Computed values

We ran PBEsol on Cs3LuCl3Br3 (space group R3m) (external pressure of 1 GPa) and found that its volume per atom is 38.5 Å³ per atom. When ScCl3 (space group R-3) (+1.5% biaxial strain in the (0001) plane) is calculated with r2SCAN+rVV10, the volume per atom is 26.2 Å³ per atom. In experiments on unstrained ScCl3 (R-3), the volume is 26.11 Å³/atom (293 K, diffraction). When wurtzite GaP (space group P63mc) is calculated with GFN1-xTB (tight binding), the volume per atom is 22.5 Å³ per atom. When GaP (F-43m) is measured, the volume is 20.24 Å³/atom (diffraction). When CoPt2Ni (space group P3m1) is calculated with PET-OMat-S (machine-learned potential), the volume per atom is 13.6 Å³ per atom. When ordered ScGa0.5Al0.5O3 (space group R3) is calculated with MS2, the volume per atom is 10.4 Å³ per atom. We ran PET-MAD-S 1.6 (machine-learned potential) on Cd3In (space group Immm) and found that its volume per atom is 23.4 Å³ per atom. We ran PET-OMat-S (machine-learned potential) on ZrNbTi2Si4 (space group Pmmm) and found that its volume per atom is 16.0 Å³ per atom. When Sn4Ge9C3 (space group P3m1) is calculated with PET-OMAD-S (machine-learned potential), the volume per atom is 20.8 Å³ per atom. When CrTaO4 (space group I41md) ((110) in-plane biaxial strain of +0.8%) is calculated with CHGNet 0.3.0 (machine-learned potential), the volume per atom is 11.4 Å³ per atom. We ran EAM (force field) on CoPdNi (space group P3m1) ((11-20) in-plane biaxial strain of -3%) and found that its volume per atom is 12.2 Å³ per atom. We ran r²SCAN on T2-Ta5B2Si (space group I4/mcm) and found that its volume per atom is 14.0 Å³ per atom. When ScI3 (space group P-31m) is calculated with PET-OMat-S+D3(BJ) (machine-learned potential), the volume per atom is 37.2 Å³ per atom. We ran PBEsol on ordered Ge1.5Sn1.5N4 (space group P-6) and found that its volume per atom is 14.2 Å³ per atom. When Cr2NiCAs (space group Amm2) is calculated with PBE, the volume per atom is 11.3 Å³ per atom. When BeHgZn2Te4 (space group C2) is calculated with PBEsol, the volume per atom is 27.9 Å³ per atom. We ran LDA on MnRh3B2C2 (space group P-6m2) (+2.4% uniaxial strain along [0001]) and found that its volume per atom is 9.3 Å³ per atom.